[LDA] LiIn (#227): E_form = -0.35 eV atom⁻¹
[LAK] W3MoC4 (#38), +2.25% axial strain along [100] at fixed cross-section: mean density of states in a window of roughly ±0.2 eV centred on EF = 0.140 states/eV per atom
[rVV10] NbWS2Te2, isolated sheet, isotropic in-plane strain of -1% (remark: doubtful): electron work function = 4.85 eV
[WC] calcite-type InBO3 (R-3c): average volume per atom = 10.5 Å3/atom; vs experiment: volume = 10.36 Å³/atom (296 K, diffraction)
[revPBE] VFeC (#156), +1.6% uniaxial strain parallel to [0001]: calculated energy gap = 0.00 eV
[GLLB-SC] GaAlN2 (#156): orientationally averaged effective hole mass (harmonic average) = 0.708 m₀
[LDA] germanium(II) selenide, isolated sheet, isotropic in-plane strain of +1% (remark: without LO-TO splitting): highest phonon wavenumber at q = 0 (without LO–TO splitting) = 242 cm⁻¹
[PBE] Li2SrMgP2O8 (#147): minimum optical phonon frequency ω_min at the Γ point (imaginary modes negative) = 90.36 cm⁻¹
[PBEsol] gamma-nickel: density = 9.401 g/cc, average nearest-neighbor distance ⟨dNN⟩ = 2.448 Å, a-axis lattice constant = 3.461 Å, mean distance d_avg of the 12 nearest atoms from the Ni site = 2.448 Å; vs experiment: density = 8.9 g/cm³ (fibre), a = 3.524 Å (fcc)
[PBEsol] rammelsbergite (nickel diarsenide) (#58): mean density of states in a window of roughly ±0.2 eV centred on EF = 0.426 states/eV per atom
[HSE03] ScBCO, isolated sheet, constrained to the InBCO lattice (remark: doubtful): ionization potential (IP) = 4.84 eV
[MACE-MPA-0+D3(BJ) (machine-learned potential)] Ge2CO6 (#5): modulus of rigidity (Hill average) = 40.64 GPa, Young's modulus (Voigt–Reuss–Hill average) = 104.5 GPa, ν_VRH = 0.285, polycrystalline longitudinal elastic wave velocity vl = 5.752 km/s, transverse elastic wave velocity in the polycrystal = 3.153 km/s, Debye temperature (elastic) = 464.6 K
[PBEsol] W3MoO12 (I4mm), -0.8% uniaxial strain along [001]: energy difference ΔE with respect to the unstrained lattice = 0.617 meV atom⁻¹, uniaxial normal stress (compression negative) = -1.545 GPa
[PBEsol] Ga4NSb3 (P-43m): density = 5.873 g/cc, average nearest-neighbor distance ⟨dNN⟩ = 2.277 Å, a-axis lattice constant = 5.709 Å, mean distance d_avg of the 4 nearest atoms from the N site = 2.061 Å
[WC] HfZr2Al (#225): mean density of states in a window of roughly ±0.2 eV centred on EF = 1.401 states/eV per atom, ⟨vF⟩ = 2.527 10⁵ m/s
[HSE06@PBE] WMoSe4, sheet: calculated minimum direct band gap = 2.084 eV